Tl2Cr2O7 (P-1): theory against experiment

Volume. Calculations give 15.93 Å³/atom with r2SCAN+rVV10 and 16.78 Å³/atom with r²SCAN. Measurements give 16.72 Å³/atom (diffraction).

Density. Calculations give 5.62 g/cm³ with r²SCAN and 5.92 g/cm³ with r2SCAN+rVV10. In the lab it is 5.5 g/cm³.